Calculations on orthorhombic ordered Sr0.5Ca0.5TiO3 [Cmcm] (-0.75% equibiaxial strain in (010)) with PET-MAD-S 1.6 (machine-learned potential) yield a mean atomic volume of 11.4 A^3/atom. Calculations on monoclinic In6P5Sb [Cm] (-1% uniaxial deformation along [100]) with DFT-PBEsol yield a mean atomic volume of 26.7 A^3/atom. With DFT-r2SCAN, we obtain for Sb [Pm-3m] a mean atomic volume of 29.4 A^3/atom. Experimentally, it has a volume of 31.55 Å³/atom (diffraction). With PBE+D3(BJ), we obtain for AsF5 [I4/m] (at 2 GPa) a mean atomic volume of 12.2 A^3/atom. Experimentally, AsF5 (P63/mmc) at ambient pressure has a volume of 15.42 Å³/atom (diffraction). With SevenNet-0+D3(BJ) (machine-learned potential), we obtain for monoclinic Cd3In2GeO8 [Cm] (-1% equibiaxial strain in (001)) a mean atomic volume of 13.8 A^3/atom. Calculations on hexagonal potassium carbonate (K2CO3) [P63/mmc] (+1.5% uniaxial deformation along [0001]) with DFT-PBE yield a mean atomic volume of 17.4 A^3/atom. In experiments on unstrained K2CO3 (P21/c), the volume is 15.66 Å³/atom (diffraction). Calculations on KLaZr2O6 [Pmma] (-0.75% biaxial strain in the (001) plane) with CHGNet 0.3.0 (machine-learned potential) yield a mean atomic volume of 14.3 A^3/atom. Calculations on coesite (silica) [C2/c] with PBE+D3 yield a mean atomic volume of 11.6 A^3/atom. Measurements on it find a volume of 11.38 Å³/atom (diffraction). With rigid-ion Morse (force field), we obtain for orthorhombic ZrSi2O6 [C222] (-3% uniaxial deformation along [010]) a mean atomic volume of 17.6 A^3/atom. Calculations on CoF2 [P42/mnm] (-1.2% biaxial strain in the (001) plane) with PET-OMat-S (machine-learned potential) yield a mean atomic volume of 12.0 A^3/atom. In the lab, unstrained CoF2 (P42/mnm) shows a volume of 11.68 Å³/atom (diffraction). Calculations on rhombohedral germanium selenide with optB88-vdW yield a mean atomic volume of 24.7 A^3/atom. Experiment gives GeSe (Pnma) a volume of 22.57 Å³/atom (diffraction). Calculations on trigonal Cd2HgF6 [P-3m1] with DFT-PBEsol yield a mean atomic volume of 13.4 A^3/atom. With MACE-MPA-0 (machine-learned potential), we obtain for rhombohedral LiAgF2 [R-3m] (-3% uniaxial deformation along [1-100]) a mean atomic volume of 12.5 A^3/atom. With SevenNet-0 (machine-learned potential), we obtain for anatase titanium dioxide [I41/amd] a mean atomic volume of 11.7 A^3/atom. In the lab, it shows a volume of 11.35 Å³/atom (298 K, diffraction). Calculations on trigonal Mg4As2O9 [P-3c1] (P-3c1 configuration, 67% heteroatomic pairs) with MACE-MPA-0 (machine-learned potential) yield a mean atomic volume of 10.2 A^3/atom. With DFT-PBEsol, we obtain for monoclinic VTaSi4 [C2/m] a mean atomic volume of 13.5 A^3/atom. With PET-OMAD-S (machine-learned potential), we obtain for hexagonal Cd4Ca4As3PCl4 [P-6m2] (+0.5% equibiaxial strain in (0001)) a mean atomic volume of 27.7 A^3/atom. With PET-OMat-S (machine-learned potential), we obtain for rhombohedral Si3C [R3m] (pressurized to 20 GPa) a mean atomic volume of 12.3 A^3/atom. Calculations on hexagonal GdNi9As5 [P63/mmc] with PBE+U yield a mean atomic volume of 14.4 A^3/atom. Calculations on cubic perovskite lead metastannate with DFT (LDA) yield a mean atomic volume of 13.4 A^3/atom. When PbSnO3 (Fd-3m) is measured, the volume is 15.39 Å³/atom (diffraction). Calculations on cubic CsNbSe3 [Pm-3m] with SevenNet-0 (machine-learned potential) yield a mean atomic volume of 28.3 A^3/atom. With DFT-r2SCAN, we obtain for hexagonal TaSi [P63/mmc] (pressurized to 3 GPa) a mean atomic volume of 20.2 A^3/atom. With DFT-PBE, we obtain for orthorhombic ordered Hf0.75Ti0.25N [Cmmm] (+1% equibiaxial strain in (100)) a mean atomic volume of 11.4 A^3/atom. With PET-OMat-S (machine-learned potential), we obtain for rhombohedral ordered Cd0.2Zn0.8S0.8Se0.2 [R3m] a mean atomic volume of 21.9 A^3/atom. With MACE-MPA-0 (machine-learned potential), we obtain for orthorhombic ordered Ge0.25Si0.75 [Pmn21] (-1.5% equibiaxial strain in (001)) a mean atomic volume of 20.8 A^3/atom. With DFT-PBE, we obtain for orthorhombic tantalum pentoxide (Ta2O5) [Pmmn] (-2.25% uniaxial deformation along [010]) a mean atomic volume of 14.0 A^3/atom. In experiments on unstrained Ta2O5 (Pmmm), the volume is 12.73 Å³/atom (diffraction). Calculations on HoCoCrSi2 [Ibam] with DFT-PBE yield a mean atomic volume of 15.2 A^3/atom. With DFT-PBE, we obtain for hexagonal Sc2GaBi3 [P-6m2] (-0.75% equibiaxial strain in (11-20)) a mean atomic volume of 28.8 A^3/atom. Calculations on monoclinic ordered Sn0.0625Si0.25Ge0.6875 [Pm] (-1% equibiaxial strain in (010)) with DFT-r2SCAN yield a mean atomic volume of 22.4 A^3/atom. Calculations on tetragonal ordered Hf0.5Zr0.5GeO4 [I-4] (-0.8% equibiaxial strain in (001)) with DFT-PBE yield a mean atomic volume of 10.6 A^3/atom. With DFT-r2SCAN, we obtain for cubic copper(I) telluride (Cu2Te) [Fm-3m] a mean atomic volume of 19.1 A^3/atom. With EAM (force field), we obtain for Ta4Co7Cu [C2/m] a mean atomic volume of 13.1 A^3/atom.